With DFT-r2SCAN, we obtain for Mg₄WSiO₈ in P3m1 a ΔHf of -2.57 eV per atom. Calculations on In₅Sb₄Bi in R3m with DFT-PBEsol yield a lowest Γ-point phonon frequency excluding acoustic modes (imaginary reported as negative) of 20.72 cm-1. Calculations on KLiBi2O6 in R32 (at 12 GPa) with PBE0@PBE yield a computed smallest direct gap of 2.018 eV. With DFT-PBE, we obtain for β-trisilicon tetranitride (starting from the P63 structure) a ΔHf of -1.10 eV per atom. Experimentally, it has a formation enthalpy of -828 kJ/mol (powder, 298.15 K, fluorine combustion calorimetry). Calculations on Fe₂IrNi in P4/mmm with DFT-r2SCAN yield a net magnetic moment μ of 1.99 μ_B/atom. With rev-vdW-DF2, we obtain for PbTaCSn in P3m1 a V/N of 21.2 Å^3/atom. With r2SCAN+rVV10, we obtain for AuAg₂PdIn in R3m an average DOS within approximately ±0.2 eV of the Fermi level of 0.297 states/eV per atom. Calculations on a nanosheet of MoW₃Se₈ (both in-plane lattice constants changed by +3%) with LAK yield a computed smallest direct gap of 1.345 eV. Calculations on CdZnSSe in P3m1 (under biaxial strain of -1.5% in the (11-20) plane) with DFT (LDA) yield a mh* (harmonic average over directions) of 0.292 mₑ, a strain energy of 3.595 meV/atom and a mean in-plane stress σ∥ (positive = tensile) of -1.538 GPa. With HSE06@PBE, we obtain for cubic K2SiF6 in Fm-3m (+1.6% uniaxial strain along [001], other dimensions held) a computed band gap of 9.35 eV. In experiments on unstrained K2SiF6 (Fm-3m), the optical gap is 9.6 eV (powder, 7.3 K, exciton peak in synchrotron VUV luminescence excitation spectrum). With DFT-r2SCAN, we obtain for Zr₃TiSi₄ in Pm an average DOS within approximately ±0.2 eV of the Fermi level of 0.256 states/eV per atom. Calculations on Ba₂SnNbO₆ in P4/mmm with SevenNet-l3i5 (machine-learned potential) yield a bulk elastic modulus of 133 GPa. Calculations on beta-SrCN2 in R-3m with MACE-MPA-0 (machine-learned potential) yield a V/N of 17.7 Å^3/atom. Experimentally, it has a volume of 17.12 Å³/atom (293 K, diffraction). Calculations on a nanosheet of Hf₃S₅Se with DFT (LDA) yield an effective mass of electrons of 0.38 mₑ. Calculations on Fe₂IrAl in P4/mmm with DFT-PBEsol yield a V/N of 12.3 Å^3/atom. With RPBE, we obtain for Al₃PAs₂ in I-4m2 (-0.75% [100] uniaxial strain) a V/N of 23.0 Å^3/atom. Calculations on TiSi₃O₈ in Cmmm with B3LYP yield a computed smallest direct gap of 3.898 eV. With DFT-r2SCAN, we obtain for TaMnGe4 in C2/m an average DOS within approximately ±0.2 eV of the Fermi level of 0.366 states/eV per atom, a spin polarization around the Fermi energy of 8.85 % and a maximum local spin moment of 2.729 Bohr magnetons. With DFT-PBE, we obtain for Ta4Ru2C3N3 in P-62m (+3% biaxial strain in the (10-10) plane, other dimensions held) (remark: doubtful) an average DOS within approximately ±0.4 eV of the Fermi level of 0.574 states/eV per atom. Calculations on Li₇SbO₆ in R3 ([1-100], [11-20] shear strain component = +1.2%) with RPBE yield an effective mass of electrons of 0.67 mₑ. Calculations on Pt₈GeSi₇ in Pm (under biaxial strain of -1.5% in the (010) plane) with DFT-PBEsol yield a V/N of 14.9 Å^3/atom. With DFT-r2SCAN, we obtain for Zn₂PBr in P-6m2 a computed band gap of 0.00 eV. With DFT-PBEsol, we obtain for In₄Sb₃P in P-43m (remark: without LO-TO splitting) a top zone-centre optical mode of 274 cm-1. Calculations on FePdNi₂ in Pmm2 with EAM (force field) yield a lowest Γ-point phonon frequency excluding acoustic modes (imaginary reported as negative) of 113.3 cm-1. Calculations on V2In3MnO9 in Ama2 with PBE+U yield a net magnetic moment μ of 0.00 μ_B/atom. Calculations on TiTaCoAl in Pmmm with PET-OMat-S (machine-learned potential) yield a lowest Γ-point phonon frequency excluding acoustic modes (imaginary reported as negative) of 127.0 cm-1. With MEAM (force field), we obtain for zinc-blende aluminium nitride (under biaxial strain of -2% in the (111) plane) a strain energy of 10.46 meV/atom and a mean in-plane stress σ∥ (positive = tensile) of -8.313 GPa. With DFT-PBE, we obtain for Ga₇AlN₂P₆ in R3m a ΔHf of -0.32 eV per atom. Calculations on A15 V3Sn in Pm-3n with DFT-PBE yield an average DOS within approximately ±0.2 eV of the Fermi level of 1.486 states/eV per atom. With DFT-PBE, we obtain for ZrTiSi₄ in F222 a V/N of 15.5 Å^3/atom. Calculations on 211 MAX phase Nb₂AlC (6 GPa) with PET-MAD-S 1.6 (machine-learned potential) yield a V/N of 14.1 Å^3/atom. Calculations on TlScTe₂ in P4/mmm with DFT-PBEsol yield a lowest Γ-point phonon frequency excluding acoustic modes (imaginary reported as negative) of -122.8 cm-1.